{"compound": "InSc2Te", "space_group": "R3m, no. 160", "method": "DFT-LDA", "calculated band gap [eV]": 0.0}
{"compound": "SnAl2GaLa2", "space_group": "Amm2, no. 38", "method": "DFT (PBEsol)", "volume [Å³ per atom]": 25}
{"compound": "InNaRb2ICl3", "space_group": "Pm, no. 6", "method": "r2SCAN meta-GGA", "mean electron effective mass [electron masses]": 0.77}
{"compound": "ordered MgS0.8Te0.2", "space_group": "I-4m2, no. 119", "system": "(001) plane strained biaxially by +2%", "method": "r2SCAN meta-GGA", "remark": "without LO-TO splitting", "highest zone-center phonon frequency [cm⁻¹]": 375}
{"compound": "TlIn2RbSe4", "space_group": "P-6m2, no. 187", "system": "biaxially strained by +2% in the (10-10) plane, cell otherwise fixed", "method": "DFT (PBEsol)", "lowest optical phonon at the zone centre (negative if imaginary) [cm⁻¹]": 29.67}
{"compound": "ordered Mg0.2Zn0.8S0.6Te0.4", "space_group": "Imm2, no. 44", "method": "r2SCAN meta-GGA", "volume [Å³ per atom]": 24}
{"compound": "CaNiGeSi2", "space_group": "I4mm", "method": "MS2", "formation energy [eV per atom]": -0.4}
{"compound": "ordered Sn0.5Ge0.125Si0.375", "space_group": "Pmm2, no. 25", "method": "DFT (PBEsol)", "lowest optical phonon at the zone centre (negative if imaginary) [cm⁻¹]": 38.62}
{"compound": "ScLa2Zn3", "space_group": "P4/mmm", "method": "PET-MAD-S 1.6 (machine-learned potential)", "shear modulus (Hill average) [GPa]": 22.41, "Young's modulus (Hill average) [GPa]": 58.87, "elastic constant C11 [GPa]": 64.06, "elastic constant C12 [GPa]": 41.06, "elastic constant C13 [GPa]": 46.42, "elastic constant C33 [GPa]": 86.27}
{"compound": "Ca3SnSe4", "space_group": "Cmmm", "method": "optB88-vdW", "mean electron effective mass [electron masses]": 0.29}
{"compound": "Sr2LaAl9", "space_group": "R-3m", "method": "DFT (PBEsol)", "volume [Å³ per atom]": 21}
{"compound": "AlGa3AsN3", "space_group": "Pm, no. 6", "method": "r²SCAN+SOC", "density of states within about 0.2 eV of the Fermi level [states/eV per atom]": 0.067}
{"compound": "NiRuSc2", "space_group": "Fm-3m, no. 225", "method": "MS2", "density of states within about 0.2 eV of the Fermi level [states/eV per atom]": 0.402, "mean Fermi velocity [10⁵ m/s]": 4.352}
{"compound": "Zn2Cd2Mg2Te5Se", "space_group": "C2, no. 5", "method": "DFT (PBEsol)", "hole mass (harmonic mean over directions) [m_e]": 0.248, "shear modulus (Hill average) [GPa]": 15.66, "Young's modulus (Hill average) [GPa]": 41.96, "highest zone-centre vibration of the computed cell [cm⁻¹]": 280.3, "energy of mixing from MgCdZnSe3 and MgCdZnTe3 in the Imm2 structure [meV/atom]": 2.652, "Poisson's ratio (Hill average)": 0.340}
{"compound": "Sr2AlSbO6", "space_group": "I4/m", "method": "HSE06 hybrid DFT", "remark": "without LO-TO splitting", "highest zone-center phonon frequency [cm⁻¹]": 828}
{"compound": "TiSSe", "space_group": "P63mc", "system": "on the lattice of SnSSe", "method": "r²SCAN+D3(BJ)", "calculated smallest direct gap [eV]": 0.510}
{"compound": "AlB4N5", "space_group": "I-4m2", "system": "-1% uniaxial strain along [110]", "method": "MVS", "calculated smallest direct gap [eV]": 4.381}
{"compound": "Mg2AsH", "space_group": "R-3m, no. 166", "method": "DFT (PBEsol)", "static dielectric constant": 12}
{"compound": "GaIrRuCa2Si", "space_group": "Pmm2, no. 25", "system": "sheared by +4.5% between the [010] and [100] axes", "method": "HSE06 hybrid DFT", "remark": "without LO-TO splitting", "highest zone-center phonon frequency [cm⁻¹]": 370}
{"compound": "body-centered cubic V", "system": "+1.5% strain along [111], no Poisson relaxation", "method": "AM05", "density of states within about 0.2 eV of the Fermi level [states/eV per atom]": 1.768, "mean Fermi velocity [10⁵ m/s]": 3.985, "Drude plasma energy (mean over directions) [eV]": 8.291, "Drude plasma energy (in the basal plane) [eV]": 8.273, "Drude plasma energy (along c) [eV]": 8.328, "resistivity times mean free path, ρλ (mean over directions) [10⁻¹⁶ Ω m²]": 3.402, "experiment": "unstrained V (Im-3m): plasma energy = 4.92 eV (from infrared Drude fit, optical), plasma energy = 4.9 eV (295 K, Drude fit)"}
{"compound": "ordered Pd2In0.5Ga0.5Al2", "space_group": "C2/m, no. 12", "system": "uniaxially strained by -2% along [001]", "method": "DFT (PBEsol)", "lowest optical phonon at the zone centre (negative if imaginary) [cm⁻¹]": 58.17}
{"compound": "CuK4RbO2S", "space_group": "P4/mmm, no. 123", "method": "DFT (PBEsol)", "remark": "doubtful", "mean electronic relative permittivity": 3.235, "long-wavelength refractive index (mean over directions)": 1.799}
{"compound": "ordered Cs0.5K0.5C4N3", "space_group": "Cm, no. 8", "method": "r2SCAN meta-GGA", "density [g/cm³]": 1.784, "mean distance to the nearest neighbour [Å]": 1.425, "lattice constant a [Å]": 11.46, "lattice constant b [Å]": 14.60, "β of the conventional cell [°]": 106.4, "mean distance from Cs to its 7 nearest neighbours [Å]": 3.271}
{"compound": "PtSiP2", "space_group": "P-4m2, no. 115", "method": "DFT-LDA", "remark": "without LO-TO splitting", "highest zone-center phonon frequency [cm⁻¹]": 518}
{"compound": "La3Ag2LiO6", "space_group": "C2/m, no. 12", "method": "MACE-MPA-0 (machine-learned potential)", "bulk modulus [GPa]": 84}
{"compound": "TlSnCsCl6", "space_group": "P312, no. 149", "method": "r2SCAN meta-GGA", "mean electron effective mass [electron masses]": 2.29}
{"compound": "ordered In0.5GaAl0.5O3", "space_group": "P1, no. 1", "method": "DFT-LDA", "remark": "doubtful: it includes the strain energy of another functional's geometry", "energy of mixing from In3AlO6 and Ga3AlO6 in the R-3 structure [meV/atom]": 24.83}
{"compound": "stannite SnCdAg2S4", "method": "r2SCAN meta-GGA", "formation energy [eV per atom]": -0.5, "experiment": "SnCdAg2S4 (phase not stated): formation enthalpy = -383.3 kJ/mol (298 K)"}
{"compound": "ordered AgIn0.5Al0.5Te2", "space_group": "I-4, no. 82", "method": "DFT (PBEsol)", "lowest optical phonon at the zone centre (negative if imaginary) [cm⁻¹]": 30.98}
{"compound": "MnTiBa2Se6", "space_group": "P-3m1, no. 164", "method": "r²SCAN+SOC", "remark": "not the ground state", "density of states within about 0.2 eV of the Fermi level [states/eV per atom]": 0.246, "largest spin moment on one atom [μB]": 3.302, "largest orbital moment on one atom, in size [μB]": 0.029}
{"compound": "Sr5BaS2Se4", "space_group": "Cm, no. 8", "method": "HSE06 hybrid DFT", "energy of mixing from Ba3SSe2 and Sr3SSe2 in the P-3m1 structure [meV/atom]": 8.270}
{"compound": "AlGaInN3", "space_group": "P3m1, no. 156", "system": "uniaxially strained by +1% along [0001]", "method": "r²SCANh", "calculated smallest direct gap [eV]": 1.778}